Simulation summary

| Compound | Space group | System | Theory | Result | expt. |
|---|---|---|---|---|---|
| gamma-InSe | R3m, No. 160 | atomically thin sheet, N = 3 layers | PBE+D3(BJ) | m$_e$* 0.14 m₀ | - |
| rhombohedral KCu$_4$As$_2$ | R$\bar{3}$m, No. 166 | Zn$_\text{As}$ defect, site fraction 1/8 | PET-OMAD-S (machine-learned potential) | substitutional energy 0.91 eV | - |
| 2H-WTe$_2$ | - | atomically thin sheet, N = 2 layers | rev-vdW-DF2 | electron affinity (EA) 3.84 eV | - |
| hexagonal WS$_2$ | P6$_3$/mmc, No. 194 | atomically thin sheet, N = 2 layers | HSE | theoretical minimum direct energy gap 2.409 eV | bulk WS2 (P63/mmc): smallest direct gap 1.97 eV (spectroscopic ellipsometry) |